DFT results

Within PBEsol, YLu2Ag3 (P4/mmm) is found to have a computed E_gap of 0.0 eV.

Within LDA, Ru2Al3 (I4/mmm, tetragonal) (at a pressure of 5 GPa) is found to have a computed E_gap of 0.0 eV.

Within HSE06, V6ON5 (I4/mmm) is found to have a computed E_gap of 0.0 eV.

Within PBEsol+DMFT, BaPdF5 (Immm, orthorhombic) ((001) in-plane biaxial strain of +1%, no out-of-plane cell relaxation) is found to have a computed E_gap of 0.7 eV.

C10H6Se2 (P-1, triclinic) was studied in TPSSh, where its computed E_gap equals 3.0 eV.

Pb3ZnSSe3 (Cm, monoclinic) was studied in HSE06, where its computed E_gap equals 1.6 eV.

Sc2Pd3Au4 (C2/m, monoclinic) was studied in HISS+SOC, where its computed E_gap equals 0.0 eV.

Cu2SiSe3 (Cc, monoclinic) was studied in N12-SX, where its computed E_gap equals 1.5 eV.

Au2GaPb2 (Cmc2_1, orthorhombic) was studied in HISS, where its computed E_gap equals 0.0 eV.

GeSb4S7 (P-3m1, trigonal) was studied in HSE06, where its computed E_gap equals 0.8 eV.

Within BEEF-vdW, indium pyrosilicate (In2Si2O7) (C2/m, monoclinic) (under uniaxial strain of +1.6% in the [001] direction) is found to have a computed E_gap of 3.1 eV.

Within evGW0@r²SCAN, Tl2MnSnTe4 (I-42m, tetragonal) (under biaxial strain of +2% in the (001) plane) is found to have a computed E_gap of 1.2 eV.

Within HISS+SOC, Au2Pb5 (R-3m, rhombohedral) is found to have a computed E_gap of 0.0 eV.

InGaO3 (P6_1, hexagonal) was studied in PBEsol+D3(BJ), where its computed E_gap equals 2.0 eV. In experiments on InGaO3 (β-Ga2O3 type, C2/m), the band gap is 3.3 eV (approximate).

UCd2O5 (C2/c) (+3% biaxial strain in the (001) plane, other dimensions held) was studied in HSE06, where its computed E_gap equals 3.9 eV.

Within DD-r²SCANH, PbCl2-type cadmium difluoride is found to have a computed E_gap of 7.0 eV. In experiments on CdF2 (Fm-3m), the band gap is 8.0 eV (approximate value).

MgSn3C4N8 (R-3m) (on the lattice of MgZn3C4N8) was studied in HSE06 (remark: doubtful), where its computed E_gap equals 0.2 eV.

Within PBEsol, Y5La3Sb8 (R-3m) is found to have a computed E_gap of 0.0 eV.

Within HSE06, MgCuAgZn6 (Cm, monoclinic) is found to have a computed E_gap of 0.0 eV.

tetragonal YNbO4 (I41/a) was studied in HSE06, where its computed E_gap equals 5.6 eV. As measured, YNbO4 (monoclinic fergusonite, C2/c) has a band gap of 4.55 eV (powder, UV-vis diffuse reflectance).

MgYNi4 (F-43m) (-2% uniaxial strain along [110]) was studied in PBEsol, where its computed E_gap equals 0.0 eV.

Within BEEF-vdW, Si4CSn3 (Cm) (at 1 GPa) is found to have a computed E_gap of 0.0 eV.

elemental iron (Fe) (Fm-3m, cubic) (under uniaxial strain of +1% in the [111] direction) was studied in GW (G0W0 from PBE), where its computed E_gap equals 0.0 eV. In the lab, unstrained Fe (Im-3m) shows a band gap of 0 eV (a metal, no gap).

Ba2UZnO6 (Fm-3m, cubic) ((001) in-plane biaxial strain of +4.5%, no out-of-plane cell relaxation) was studied in HSE06, where its computed E_gap equals 3.6 eV.